DFT results

SevenNet-l3i5 (machine-learned potential) predicts that cubic perovskite calcium titanate (starting from the Pm-3m structure) has a total-energy difference E − E_Cmcm of 51.94 meV/atom.
rev-vdW-DF2 gives GeS (P63mc) an enthalpy of formation of -0.2 eV atom⁻¹. Experimentally, GeS (Pnma) has a formation enthalpy of -69 kJ/mol (298 K).
PBE+U predicts that Ba2O6SnTi (P4/mmm) ((110) biaxial strain, ε = -3%) has a calculated Eg^dir of 2.036 eV.
GGA-PBEsol predicts that MgCdZn2O4 (Pm) has a transverse elastic wave velocity in the polycrystal of 2.471 km s⁻¹ and a Debye temperature from elastic wave velocities of 354.4 K.
GGA-PBEsol gives BaO3Ta (Pm-3m) (-3% biaxial strain in (001), no Poisson relaxation) a mean NN distance of 2.156 Å, a shortest Ta–X distance (X in the first shell) of 1.980 Å and a first-shell Ta bond distance (max.) of 2.041 Å.
HSEsol predicts that Mo2S3Se (P3m1) has a calculated Eg of 0.0 eV. Experiment gives Mo2S3Se (alloy, P63/mmc) an optical gap of 1.79 eV (1 layer, photoluminescence).
rSCAN predicts that N2ScY (P4/mmm) has a calculated Eg of 0.4 eV.
MACE-MPA-0 (machine-learned potential) gives LiO6SbZn3 (R-3c) a minimum optical phonon frequency ω_min at the Γ point (imaginary modes negative) of 59.31 cm^-1.
rigid-ion Morse (force field) predicts that wadsleyite (magnesium orthosilicate) has a V/N of 10 Å³/atom. Experimentally, it has a volume of 9.61 Å³/atom (diffraction).
GGA-PBE predicts that Co4CdB4Pb (Cmmm) has a density of states N(E) averaged over approximately EF ± 0.2 eV of 0.646 states/eV per atom.
HSE06@PBE predicts that NaLiAs2F12 (R-3m) (at 4.5 GPa) has a calculated Eg of 7.5 eV.
PBEsol0 predicts that O9Sn2Sr3Zr (P-3m1) has a calculated Eg^dir of 5.403 eV.